orthorhombic Pb<sub>2</sub>PtCaO<sub>6</sub> (space group #65)
functional: HSE
formation enthalpy: -1.23 eV/atom

orthorhombic AuCs<sub>4</sub>Br<sub>3</sub> (space group #65)
functional: DD-PBE0
calculated smallest direct gap: 5.326 eV

rhombohedral HfCdN<sub>2</sub> (space group #166), +0.8% (0001) biaxial strain
functional: r2SCAN+SOC
V/N: 12.8 Å³ per atom

Ca2PtO4 (space group Pbam)
functional: HSE
calculated electronic band gap: 2.86 eV

orthorhombic Au<sub>2</sub>PdW<sub>3</sub>Hf<sub>6</sub> (space group #65)
functional: GGA-PBEsol
V/N: 18.2 Å³ per atom

tetragonal InSc<sub>2</sub>LaN<sub>4</sub> (space group #139)
functional: r²SCAN
formation enthalpy: -1.27 eV/atom

stannite HgCu<sub>2</sub>SiTe<sub>4</sub>
functional: HSE
calculated electronic band gap: 0.83 eV

tetragonal InRhIrTi (space group #119), +1% (001) biaxial strain
functional: HSE
calculated electronic band gap: 0.00 eV

trigonal InCaGeH (space group #156)
functional: SevenNet-0 (machine-learned potential)
G<sub>Hill</sub>: 11.47 GPa
E<sub>VRH</sub>: 31.31 GPa
elastic stiffness c11: 61.24 GPa
elastic stiffness c12: 32.65 GPa
elastic stiffness c13: 31.28 GPa
elastic stiffness c33: 41.53 GPa

tetragonal Cu<sub>5</sub>TiSb (space group #123)
functional: GGA-PBEsol
V/N: 14.7 Å³ per atom

monoclinic Mg<sub>2</sub>SrBa<sub>2</sub>As<sub>4</sub> (space group #12)
functional: r²SCAN
mean interatomic distance between barium and its 6 nearest neighbouring atoms: 3.428 Å
mean interatomic distance between strontium and its 6 nearest neighbouring atoms: 3.239 Å

Hf2Pb (space group Cmcm), on the lattice of Ti2Pb
functional: SG4
calculated electronic band gap: 0.00 eV

tetragonal Ga<sub>2</sub>LiRbS<sub>4</sub> (space group #82), +3% biaxial (100) strain at constant perpendicular cell length
functional: DD-RSH-CAM
calculated smallest direct gap: 4.196 eV

monoclinic NiCuGe<sub>3</sub>O<sub>8</sub> (space group #8)
functional: r²SCAN
remark: without LO-TO splitting
highest Γ-point phonon frequency: 747 cm^-1

monoclinic KICl (space group #8)
functional: GGA-PBEsol
remark: without LO-TO splitting
highest Γ-point phonon frequency: 275 cm^-1

WCu2Al (space group P4mm)
functional: LDA
mean density of states in a window of roughly ±0.2 eV centred on E<sub>F</sub>: 0.363 states/eV per atom
average Fermi velocity: 5.402 10⁵ m/s

cubic InGaYLa (space group #216)
functional: PBEsol+SOC
formation enthalpy: -0.55 eV/atom

rhombohedral Zn<sub>4</sub>Cd<sub>3</sub>Te<sub>7</sub> (space group #160)
functional: r²SCAN
calculated smallest direct gap: 1.264 eV

trigonal ZnCo<sub>2</sub>HfGe<sub>2</sub> (space group #164)
functional: HSE
mean density of states in a window of roughly ±0.2 eV centred on E<sub>F</sub>: 0.412 states/eV per atom

trigonal Ga<sub>2</sub>Pt<sub>3</sub>Mn (space group #164)
functional: HSE12
remark: not the ground state
calculated electronic band gap: 0.00 eV

SrCuBiTe3 (space group P21/m)
functional: r²SCAN
remark: doubtful
m<sub>h</sub>* (harmonic average over directions): 0.824 m₀

Li6AgAuO2 (space group P-6m2)
functional: r2SCAN50
calculated smallest direct gap: 2.780 eV

cubic cadmium selenide (space group #216), +1.2% (110) biaxial strain
functional: SCAN+rVV10
V/N: 28.7 Å³ per atom
lab value: unstrained CdSe (P63mc): volume = 28.05 Å³/atom (diffraction)

monoclinic PdCsBr<sub>3</sub> (space group #12), +1.5% (100) biaxial strain
functional: GGA-PBEsol
E<sub>strain</sub>: 0.582 meV/atom
average in-plane stress (tensile positive): 0.164 GPa